Calculated properties

crystal, symmetry, case, functional, remark, result, experimental value
Nb3Mo5CN7, Pm, "neutral Mo vacancy (site 1 of 5), 32-atom cell", optB88-vdW, -, density of states within about 0.4 eV of the Fermi energy 0.402 states/eV per atom, -
orthorhombic copper germanate, Pmma, "Ge-site Sb (Sb_Ge), doped with 12.5% antimony", r2SCAN50, not the ground state; doubtful, theoretical largest energy gap near the Fermi level 3.494 eV, "undoped CuGeO3 (orthorhombic chain germanate, Pmma): band gap = 3.5 eV (optical absorption)"
hexagonal BaPd₆Sb₄, P-6m2, "Sb-site Ge (Ge_Sb) (9-fold site), 1/12 substitution", r2SCAN+SOC, -, substitutional energy 0.16 eV, -
delafossite LaCuO2, R-3m, "As substituting for Cu, 1 in 8", B3LYP, "doubtful: differences from other cells or methods may come from unequal k-meshes, smearings or other settings", max. atomic spin moment ms 0.497 μB, -
Rh4Ni3Ge, I4/mmm, -, PBEsol, -, ΔEf -0.11 eV atom⁻¹, -
rhombohedral Zr₃TaTe₈, R-3m, -, MS-PBEl, -, density of states within about 0.4 eV of the Fermi energy 0.408 states/eV per atom, -
rhombohedral In₄AlN₃P₂ (11-20), R3m, film thickness 7.3 Å, HSE06, doubtful: it includes the strain energy of another functional's geometry, surface formation energy 0.36 J m-2, -
tetragonal SrCuO₂, -, -, r2SCAN+rVV10, -, density of states within about 0.4 eV of the Fermi energy 0.178 states/eV per atom, -